DFT results

Q: What does DFT-r2SCAN give for a B(C) center (4-fold site) in WSiC2 (R3m) (site fraction 1/14)?
A: The lattice constant a is 3.108 Å, the lattice constant c is 16.82 Å, the mean distance from the doped site to its 4 nearest neighbours is 2.078 Å and the change in volume per atom is 0.804 %.

Q: What does PBE+D3(BJ) give for Te substituting for S (next to 1 Pt and 2 Sn) in SnPtS4 (P2/m) (1 in 16)?
A: The lattice constant a is 5.395 Å, the lattice constant b is 3.650 Å, the lattice constant c is 6.294 Å, the mean distance from the doped site to its 3 nearest neighbours is 2.800 Å and the change in volume per atom is 2.828 %.

Task: estimate the PBE+D3(BJ) result for a Sn(Bi) center in BiTaS4 (P-6m2) (site fraction 1/4).
Answer: lattice constant a 3.470 Å, lattice constant c 12.01 Å, mean distance from the doped site to its 6 nearest neighbours 2.580 Å and change in volume per atom -1.833 %

Q: What does DFT-r2SCAN give for Mg3P2 (P-3m1)?
A: The lattice constant a is 4.135 Å and the lattice constant c is 6.528 Å.

Q: What does DFT-r2SCAN give for SrPd2As2 (I4/mmm)?
A: The lattice constant a is 4.395 Å, the lattice constant c is 10.32 Å, the density is 7.502 g/cm³, the mean distance to the nearest neighbour is 2.716 Å and the shortest distance between two atoms is 2.554 Å.
Experimentally, SrPd2As2 (I4/mmm) has a = 4.383, c = 10.179 Å.

Q: What does DFT (LDA) give for N substituting for O (site 3 of 10) in TaNb2VO10 (Pm) (10% N)?
A: The lattice constant a is 3.821 Å, the lattice constant b is 3.813 Å, the mean distance from the doped site to its 3 nearest neighbours is 1.983 Å and the change in volume per atom is 0.500 %.

Q: What does DFT-PBEsol give for an I(S) center (next to 1 Cd and 3 Zn) in CdZnS2 (P3m1) (I doping level: 25%)?
A: The lattice constant a is 4.046 Å, the lattice constant c is 7.142 Å, the mean distance from the doped site to its 4 nearest neighbours is 2.891 Å and the change in volume per atom is 15.47 %.

Task: estimate the DFT-PBE result for vacancy-ordered double perovskite Cs2SnI6.
Answer: lattice constant a 12.04 Å, density 4.358 g/cm³, mean distance to the nearest neighbour 3.210 Å and shortest distance between two atoms 2.911 Å
As measured, Cs2SnI6 (Fm-3m) has a = 11.67 Å.

Q: What does DFT-PBEsol give for Pb substituting for In (site 5 of 7) in In7GaN8 (P3m1) (4.76% Pb)?
A: The lattice constant a is 3.505 Å, the lattice constant c is 22.78 Å, the mean distance from the doped site to its 4 nearest neighbours is 2.216 Å and the change in volume per atom is 0.878 %.

Task: estimate the DFT-r2SCAN result for Mo18B11P (Amm2).
Answer: lattice constant a 9.495 Å, lattice constant b 8.519 Å and lattice constant c 8.584 Å

Task: estimate the DFT-PBE result for In3Al2As4Sb (Cm).
Answer: lattice constant a 7.451 Å, lattice constant b 4.304 Å and lattice constant c 17.87 Å

Task: estimate the DFT-PBE result for a Sb(Si) center (site 6 of 7) in Ge9Si7 (P3m1) (site fraction 1/21).
Answer: lattice constant a 3.997 Å, lattice constant c 26.17 Å, mean distance from the doped site to its 4 nearest neighbours 2.645 Å and change in volume per atom 1.605 %

Q: What does DFT-PBE give for a film with its surfaces parallel to the (111) planes of Ag3Au (ca. 7 Å thick)?
A: The lattice constant a is 5.861 Å, the mean distance to the nearest neighbour is 2.923 Å and the height between the outermost atoms is 4.799 Å.

Task: estimate the DFT-PBEsol result for PdAuSn2 (P-3m1).
Answer: lattice constant a 4.151 Å, lattice constant c 5.609 Å, density 10.73 g/cm³, mean distance to the nearest neighbour 2.752 Å and shortest distance between two atoms 2.735 Å

Q: What does DFT-PBEsol give for CsBC7 (Amm2)?
A: The lattice constant a is 5.937 Å, the lattice constant b is 5.054 Å and the lattice constant c is 8.756 Å.

Task: estimate the r2SCAN+D3(BJ) result for Pt2SSe3 (Pm).
Answer: lattice constant a 5.223 Å, lattice constant b 3.682 Å, lattice constant c 6.378 Å, density 8.925 g/cm³, mean distance to the nearest neighbour 2.456 Å and β of the conventional cell 90.12 °